Computed values

With r2SCAN meta-GGA, we obtain for As<sub>4</sub>IrNiRu<sub>2</sub>Sr<sub>2</sub> in C222 (-1.2% biaxial strain in the (010) plane) a lattice parameter along the a axis of 5.646 angstrom, a unit-cell parameter b of 12.23 angstrom, a unit cell dimension c of 5.652 angstrom, a density ρ of 7.895 g/cm3, an average nearest-neighbor distance of 2.569 angstrom and a minimum first-shell distance around Ru of 2.406 angstrom.
With r2SCAN meta-GGA, we obtain for CuLi<sub>2</sub>RbS<sub>2</sub> in I4/mmm (remark: without LO-TO splitting) an ω<sub>max</sub>(Γ) of 432 1/cm.
Calculations on SrZnO<sub>2</sub> (strontium zinc oxide) in Pnma (at 8 GPa) with rev-vdW-DF2 yield a computed bandgap of 2.37 eV. In the lab, SrZnO2 (Pnma) shows a band gap of 3.95 eV (nanostructure, optical absorption edge).
Calculations on CHfTi<sub>2</sub> in P6<sub>3</sub>/mmc with r2SCAN meta-GGA yield a formation energy of -0.54 eV/atom.
With GGA-PBEsol, we obtain for N<sub>2</sub>SeSnV<sub>4</sub> in P-6m2 a polycrystalline transverse sound velocity of 2.619 km s⁻¹ and a θ<sub>D</sub> from elastic constants of 378.9 K.
With EAM (force field), we obtain for MoPdTi<sub>2</sub> in P4/mmm a Voigt–Reuss–Hill shear modulus of 56.43 GPa, a Hill-averaged Young's modulus of 151.2 GPa, an elastic constant C<sub>11</sub> of 209.0 GPa, an elastic constant C<sub>12</sub> of 130.9 GPa, an elastic constant C<sub>13</sub> of 141.5 GPa and an elastic constant C<sub>33</sub> of 177.4 GPa.
Calculations on GeLiP<sub>2</sub> in I-42d with GGA-PBEsol yield an average volume per atom of 20.2 A^3/atom.
With r2SCAN meta-GGA, we obtain for KErS2 in R-3m (remark: not the ground state) an average volume per atom of 25.4 A^3/atom. As measured, it has a volume of 25.17 Å³/atom (296 K, diffraction).
Calculations on Sr2GeI6 in R-3m with rVV10 yield a softest optical mode frequency at q = 0 (negative if unstable) of 13.50 1/cm.
With PET-OMAD-S (machine-learned potential), we obtain for CdGa4P4Se in R3m an average volume per atom of 21.4 A^3/atom.
With HSE06 hybrid DFT, we obtain for beta-germanium nitride in P6<sub>3</sub>/m (-3% biaxial strain in the (10-10) plane, other dimensions held) a computed bandgap of 4.30 eV.
With GGA-PBEsol, we obtain for ordered BaMgAl<sub>0.5</sub>Ga<sub>2.5</sub> in C222 (remark: doubtful: it relaxed to a cell whose proportions differ from the given one's by over 8%) an average volume per atom of 23.1 A^3/atom.
With PET-OMat-S (machine-learned potential), we obtain for PS<sub>2</sub>Y<sub>3</sub> in P-3m1 a K<sub>0</sub> of 88 GPa.
With r2SCAN+D3(BJ)-ATM, we obtain for 2H-tungsten diselenide in P6<sub>3</sub>/mmc a computed bandgap of 1.17 eV. In the lab, it shows a band gap of 1.2 eV (2H, bulk, indirect).
Calculations on La<sub>2</sub>S<sub>3</sub>Se<sub>2</sub>TeTl<sub>3</sub>Y in P1 with HSE06 hybrid DFT yield a computed bandgap of 2.23 eV.
With MACE-MPA-0 (machine-learned potential), we obtain for InN<sub>6</sub>Sc<sub>2</sub>Y<sub>3</sub> in C2/m a softest optical mode frequency at q = 0 (negative if unstable) of 80.43 1/cm.
With HSE06 hybrid DFT, we obtain for AgKO<sub>3</sub>SZn<sub>3</sub> in Cm a mean nearest-neighbour (NN) distance of oxygen for a coordination number of 2 of 1.950 angstrom and a mean nearest-neighbour (NN) distance of sulfur for a coordination number of 2 of 2.238 angstrom.
With GGA-PBEsol, we obtain for WMo3S6Te2 in P3m1 a computed minimum direct band gap of 1.352 eV.
With OFR2, we obtain for Au<sub>2</sub>CoRu in I-4m2 an average volume per atom of 14.9 A^3/atom.
With DFT-LDA, we obtain for AlGaSc in Pmma a D(E) averaged from about 0.2 eV below to about 0.2 eV above E<sub>F</sub> of 0.402 states/eV per atom.
Calculations on La<sub>3</sub>LuO<sub>6</sub> in P3m1 (+3.6% uniaxial strain along [0001]) with r2SCAN meta-GGA yield an average volume per atom of 15.8 A^3/atom.
Calculations on 2H-SiC in P63mc (started as wurtzite) with DFT-LDA yield a computed minimum direct band gap of 3.922 eV. In experiments on SiC (3C, F-43m), the smallest direct gap is 6.0 eV (298 K).
With HSE06 hybrid DFT, we obtain for BiCa<sub>3</sub>N in P6<sub>3</sub>/mmc (on the lattice of Ca3NSb) (remark: without LO-TO splitting) an ω<sub>max</sub>(Γ) of 615 1/cm.
Calculations on BaIrSiO6 in P312 (+2% uniaxial strain along [11-20]) with r2SCAN meta-GGA yield a magnetic moment per atom of 0.32 Bohr magnetons per atom.
With HSE06 hybrid DFT, we obtain for ordered GaAs<sub>0.25</sub>Sb<sub>0.75</sub> in Pmm2 a formation energy of -0.28 eV/atom.
Calculations on IrSi<sub>2</sub>Ti in Pmc2<sub>1</sub> with GGA-PBEsol yield a K<sub>0</sub> of 188 GPa.
Calculations on PtRh<sub>2</sub> in P-3m1 with r2SCAN+rVV10 yield a D(E) averaged from about 0.2 eV below to about 0.2 eV above E<sub>F</sub> of 1.523 states/eV per atom and an avg. Fermi velocity v<sub>F</sub> of 4.146 10⁵ m/s.
With vdW-DF-C09, we obtain for rock-salt lanthanum phosphide in Fm-3m a D(E) averaged from about 0.4 eV below to about 0.4 eV above E<sub>F</sub> of 0.197 states/eV per atom.
With GGA-PBEsol, we obtain for GaInMgO<sub>4</sub> in Imma a static ε<sub>r</sub> of 10.6.
With MACE-MPA-0 (machine-learned potential), we obtain for Al<sub>3</sub>CoCr<sub>2</sub> in P4/mmm (remark: not the ground state) a formation energy of -0.19 eV/atom.
With HSE06 hybrid DFT, we obtain for ordered RuGe<sub>0.4</sub>Si<sub>0.6</sub> in P4/mmm a D(E) averaged from about 0.2 eV below to about 0.2 eV above E<sub>F</sub> of 0.094 states/eV per atom.
Calculations on RhW<sub>3</sub> in Pm-3m with DFT-LDA yield a D(E) averaged from about 0.2 eV below to about 0.2 eV above E<sub>F</sub> of 0.997 states/eV per atom and an avg. Fermi velocity v<sub>F</sub> of 5.819 10⁵ m/s.